compound; space group; case; observed; theory; remark; result
β-WP₂; -; (001)-plane biaxial strain: -2%; -; PBEsol; -; "D(E) averaged from about 0.2 eV below to about 0.2 eV above E_F 0.164 states/eV per atom; energy relative to the unstrained structure 15.56 meV atom⁻¹; mean in-plane normal stress in the tension-positive convention -8.837 GPa"
HgI; #139; -; band gap = 2.37 eV (at 300 K, by optical absorption, on a single crystal); GW (G0W0@HSE06); -; theoretical energy gap 2.0 eV
Sn₂KCsO₃; #5; -; -; r2SCANh; -; theoretical min. direct gap 2.227 eV
InAuHf; #216; -; -; PET-OMat-S (machine-learned potential); -; "polycrystalline longitudinal elastic wave velocity v_l 3.849 km s⁻¹; S-wave velocity of the polycrystalline material 2.020 km s⁻¹; Debye temperature from elastic wave velocities 238.3 K"
MnCrCaP₂; #119; -; -; HSE06; doubtful: it relaxed to a cell whose proportions differ from the given one's by over 8%; bulk elastic modulus 38 GPa
ZrLiCsF₆; #149; -; -; r2SCAN; -; theoretical min. direct gap 7.685 eV
ScMgNS; #123; -; -; PBEsol; doubtful: the k-mesh, or the interpolation on it, may be too coarse; mean electronic dielectric constant ε_∞ 10.13
ThOF₂; #59; -; ThOF2 (phase not stated): formation enthalpy = -398.8 kcal/mol; HSE06; -; formation energy per atom -4.1 eV/atom
ZrSe₃; #11; (001)-plane biaxial strain: +3%; unstrained ZrSe3 (monoclinic quasi-1D ZrSe3, P21/m): highest zone-centre phonon = 302 cm⁻¹ (300 K, Raman scattering); rVV10; without LO-TO splitting; highest optical phonon frequency at Γ 276 cm⁻¹
Ga₂PtMg₆; #189; -; -; TPSS; doubtful: it includes the strain energy of another functional's geometry; formation energy per atom -0.3 eV/atom
KBC; #187; -; -; LDA; -; mean atomic volume 11 Å³ per atom
AlGa₃AsSb₂P; #6; -; -; PET-OMAD-S (machine-learned potential); -; lowest ω_opt(Γ) (< 0 if imaginary) 51.03 cm⁻¹
WGe₂; #139; ε_[100] = +0.75%, uniaxial; -; optB88-vdW; -; "D(E) averaged from about 0.2 eV below to about 0.2 eV above E_F 0.314 states/eV per atom; mean magnitude of the group velocity on the Fermi surface 4.422 10⁵ m/s; energy relative to the unstrained structure 0.694 meV atom⁻¹; σ_uniaxial (tensile > 0) 1.897 GPa"
In₂ZnSe₄; #111; (001)-plane biaxial strain: -2%; unstrained In2ZnSe4 (I-4): volume = 26.60 Å³/atom (diffraction); PBEsol; -; mean atomic volume 26 Å³ per atom
Ag6Au2TeSe3; R3; -; -; PBEsol; -; mean atomic volume 22 Å³ per atom
ZnLaSi; #194; -; -; HSE12s; -; "D(E) averaged from about 0.2 eV below to about 0.2 eV above E_F 0.574 states/eV per atom; Hill-averaged shear modulus G_H 62.06 GPa; isotropic Young's modulus in the Voigt–Reuss–Hill (VRH) scheme 147.5 GPa; stiffness matrix element C11 178.4 GPa; stiffness matrix element C12 39.27 GPa; stiffness matrix element C13 41.14 GPa"
HgPtS₂; #156; -; -; SCAN+rVV10; -; conduction-band effective mass 0.33 m0
ZrVW; P4/nmm; on the lattice of TiVW; -; HSE06; -; theoretical energy gap 0.0 eV
La2FeZnO6; R-3; at 10 GPa; -; r2SCAN; doubtful; mean atomic volume 11 Å³ per atom
Fe3Ge; Pm-3n; -; Fe3Ge (ε (hexagonal), P63/mmc): saturation moment per atom = 1.65 μB; AM05; -; magnetization M 1.8 Bohr magnetons per atom
TaNi2Ag; P4/mmm; -; -; r2SCAN+rVV10; -; mean atomic volume 14 Å³ per atom
MgCaO2; Pmmn; on the lattice of MgCdO2; -; HSE06; -; theoretical energy gap 6.0 eV
In₄N₂PSb; #156; (0001)-plane biaxial strain: -1%; -; CHGNet 0.3.0 (machine-learned potential); "doubtful: it relaxed to a cell whose proportions differ from the given one's by over 8%; without LO-TO splitting"; highest optical phonon frequency at Γ 401 cm⁻¹
Mn₂ScSi₂; #139; lattice fixed to that of ErMn₂Si₂; -; PBEsol; -; "D(E) averaged from about 0.2 eV below to about 0.2 eV above E_F 0.601 states/eV per atom; degree of spin polarisation around E_F -12.06 %; maximum site-projected spin moment 1.782 μ_B"
LaScO3; R-3; -; -; WC; -; formation energy per atom -3.6 eV/atom
In2Al3Sb5; R3m; -; -; r2SCAN; -; "density 4.823 g cm⁻³; mean nearest-neighbour (NN) spacing 2.702 Å; a-axis lattice constant 4.473 Å; lattice parameter c 54.80 Å; mean bond length between the Sb site and its 4 nearest neighbours 2.741 Å"
Pt₂MnMg; #47; pressurized to 4.5 GPa; -; r2SCAN; -; "a-axis lattice constant 3.484 Å; b lattice parameter 4.116 Å; lattice parameter c 4.117 Å; density 13.20 g cm⁻³; mean nearest-neighbour (NN) spacing 2.696 Å; minimum distance from Pt to its nearest neighbors 2.696 Å"
orthorhombic SnCd₂O₄; -; -; -; r2SCAN; -; "lowest ω_opt(Γ) (< 0 if imaginary) 76.91 cm⁻¹; lattice thermal conductivity (κ_xx + κ_yy + κ_zz)/3 at 300 K 6.948 W/(m K); Tr(κ_L)/3 at 300 K with zero isotopic mass variance 7.024 W/(m K)"
ZnHgMg₂Te₄; #25; lattice fixed to that of Cd₂HgZnTe₄; -; r2SCAN+rVV10; -; theoretical min. direct gap 1.374 eV
Y2VPt3; R-3m; -; -; PBEsol; -; lowest ω_opt(Γ) (< 0 if imaginary) 69.47 cm⁻¹
ZrS; #129; (110)-plane biaxial strain: +0.8%; -; TM; doubtful; mean magnitude of the group velocity on the Fermi surface 4.529 10⁵ m/s
Au₂PtLa; #139; -; -; vdW-DF-C09; -; formation energy per atom -0.6 eV/atom